{"compound": "BaIn₂Te₄", "space_group": "I422", "system": "neutral vacancy on the Te sublattice, supercell of 28 atoms", "method": "HSE06", "calculated widest gap near the Fermi level [eV]": 1.429, "calculated gap between filled and empty levels [eV]": 1.429}
{"compound": "Ca₃Ir₂B", "space_group": "C2/c", "system": "neutral vacancy on the B sublattice, supercell of 24 atoms", "method": "r2SCAN+SOC", "density of states within about 0.4 eV of the Fermi level [states/eV per atom]": 0.443}
{"compound": "CdGa₂GeN₄", "space_group": "I4̄2m", "method": "PBEsol", "elastic Debye temperature [K]": 529.4}
{"compound": "ordered PtS₀.₇₅Se₁.₂₅", "system": "N dopant on a Se site (site 4 of 5) in a sheet, dopant: N, 6.67%", "method": "PBEsol", "density of states within about 0.4 eV of the Fermi level [states/eV per atom]": 0.095}
{"compound": "Pb₂SnSe₃(100)", "space_group": "Cmmm", "system": "film 9.1 angstroms in thickness", "method": "HISS", "calculated smallest direct gap [eV]": 0.915, "measured": "Pb2SnSe3 (alloy, Fm-3m): band gap = 0.1 eV (film, doped, 2 K, infrared Landau-level magneto-spectroscopy)"}
{"compound": "ordered Mg₀.₅Zn₂.₅Au", "space_group": "C2/m", "method": "r2SCAN+SOC", "density of states within about 0.4 eV of the Fermi level [states/eV per atom]": 0.259}
{"compound": "Mg₃La₃Pd₂In(101̄0)", "space_group": "P6̄2m", "system": "film 19.6 angstroms in thickness", "method": "r²SCAN", "work function [eV]": 2.8}
{"compound": "K₂CdSnS₄(001)", "space_group": "I4̄2m", "system": "film 13.4 angstroms in thickness", "method": "HSE06", "calculated band gap [eV]": 1.1, "measured": "bulk K2CdSnS4 (monoclinic): band gap = 2.2 eV"}
{"compound": "ordered Hg₀.₅Zn₀.₅S", "system": "(112̄0)-oriented film, ~8 Å thick, indexed on the ordered crystal's axes", "method": "PBEsol+D3(BJ)", "electron affinity [eV]": 4.5}
{"compound": "Ga3Al2As2Sb3", "space_group": "I-4m2", "system": "(100) surface, 4.2 Å film", "method": "PBEsol", "remark": "doubtful: the cells may differ in a second way, such as a distortion that only some of them made, so their differences needn't come from the stated change", "ionization potential [eV]": 4.9}
{"compound": "Ta₂MoN₃(110)", "space_group": "Pmc2₁", "system": "film 8.2 angstroms in thickness", "method": "WC", "work function [eV]": 3.5}
{"compound": "Ag₃Cu₄", "space_group": "I4mm", "method": "LAK", "remark": "doubtful: it includes the strain energy of another functional's geometry", "formation energy [eV/atom]": 0.1}
{"compound": "ordered Ge₀.₂Si₀.₈O₂", "space_group": "F222", "system": "neutral vacancy on the O sublattice (site 2 of 3), 30-atom simulation cell, with respect to the elemental phases", "method": "optB88-vdW", "remark": "doubtful: it includes the strain energy of another functional's geometry", "formation energy [eV]": 5.4}
{"compound": "Cs₂IrCl₄Br₂", "space_group": "I4/mmm", "method": "PBEsol", "magnetic moment [μB/atom]": 0.1}
{"compound": "CrB-type YSi", "method": "PBEsol", "density of states within about 0.4 eV of the Fermi level [states/eV per atom]": 0.542}
{"compound": "ScZn₂Ga₂", "space_group": "I4/mmm", "method": "r2SCAN+rVV10", "density of states within about 0.2 eV of the Fermi level [states/eV per atom]": 0.210}
{"compound": "VW₃CN₃", "space_group": "P3m1", "system": "neutral N self-interstitial, supercell of 32 atoms", "method": "r²SCAN", "density of states within about 0.4 eV of the Fermi level [states/eV per atom]": 0.310}
{"compound": "GdPd₂Si₃", "space_group": "P6/mmm", "method": "PBEsol", "density [g/cm³]": 7.788, "mean distance to the nearest neighbour [Å]": 2.621, "lattice constant a [Å]": 5.231, "lattice constant c [Å]": 4.088, "mean distance from Si to its 8 nearest neighbours [Å]": 2.578}
{"compound": "ordered AlAs₀.₅Sb₀.₅(010)", "space_group": "Amm2", "system": "film 8.1 angstroms in thickness", "method": "PBEsol", "mean distance to the nearest neighbour [Å]": 2.584, "distance between the film's outermost nuclei [Å]": 6.281, "shortest distance between two atoms [Å]": 2.456}
{"compound": "LaNi2In", "space_group": "P63/mmc", "method": "PET-OMat-S (machine-learned potential)", "shear modulus (Hill average) [GPa]": 27.26, "Young's modulus (Hill average) [GPa]": 72.26, "elastic constant C11 [GPa]": 130.5, "elastic constant C12 [GPa]": 78.42, "elastic constant C13 [GPa]": 39.90, "elastic constant C33 [GPa]": 80.65}
{"compound": "Mg₂Ga₂S₅", "space_group": "P3̄m1", "system": "nanosheet, 1L nanosheet", "method": "r2SCAN+D3(BJ)", "cleavage energy [J/m2]": 0.3}
{"compound": "ordered Zr₀.₅Ti₀.₅Pd₇", "space_group": "P4/mmm", "system": "neutral vacancy on the Pd sublattice (site 5 of 5), 32-atom simulation cell, with respect to the elemental phases", "method": "HSE06", "remark": "doubtful: it includes the strain energy of another functional's geometry", "formation energy [eV]": 1.7}
{"compound": "BaPbAl4O8", "space_group": "Pm", "method": "HSE06", "formation energy [eV/atom]": -2.9}
{"compound": "Rh5Pt4", "space_group": "I4/mmm", "system": "(001) surface, 7.7 Å film", "method": "PET-OMat-S (machine-learned potential)", "surface energy [J/m2]": 2.2}
{"compound": "Ti3WMo2B4", "space_group": "Amm2", "system": "neutral N interstitial, 30-atom cell, from the pure elements", "method": "r2SCAN+SOC", "remark": "doubtful: it includes the strain energy of another functional's geometry", "formation energy [eV]": -0.2}
{"compound": "InGa3N2Sb2", "space_group": "Cm", "system": "(010) surface, 7.6 Å film", "method": "rev-vdW-DF2", "calculated band gap [eV]": 0.7}
{"compound": "SrYCuS₃(010)", "space_group": "P2₁/m", "system": "film 3.9 angstroms in thickness", "method": "HSE06", "ionization potential [eV]": 5.7}
{"compound": "RbCuO₂(100)", "space_group": "C2/c", "system": "film 15.9 angstroms in thickness", "method": "HSE06", "ionization potential [eV]": 6.2}
{"compound": "Hf2Zr2NbN5", "space_group": "I4mm", "system": "(110) surface, 9.0 Å film", "method": "vdW-DF3-opt1", "remark": "doubtful: it includes the strain energy of another functional's geometry", "surface energy [J/m2]": 1.7}
{"compound": "Lu₂V₂SeO₇", "space_group": "P1", "system": "middle one of the dopant pairs", "method": "PBEsol", "interaction energy of the pair (negative for attraction) [eV]": -1.294}
{"compound": "Au₄GeSb₃", "space_group": "Pm3̄m", "method": "r²SCAN", "lattice constant a [Å]": 5.638}
{"compound": "Zn2SnSi2O8", "space_group": "C2/m", "system": "neutral O vacancy (site 3 of 4), 26-atom cell", "method": "HISS", "calculated widest gap near the Fermi level [eV]": 3.926, "calculated gap between filled and empty levels [eV]": 3.926}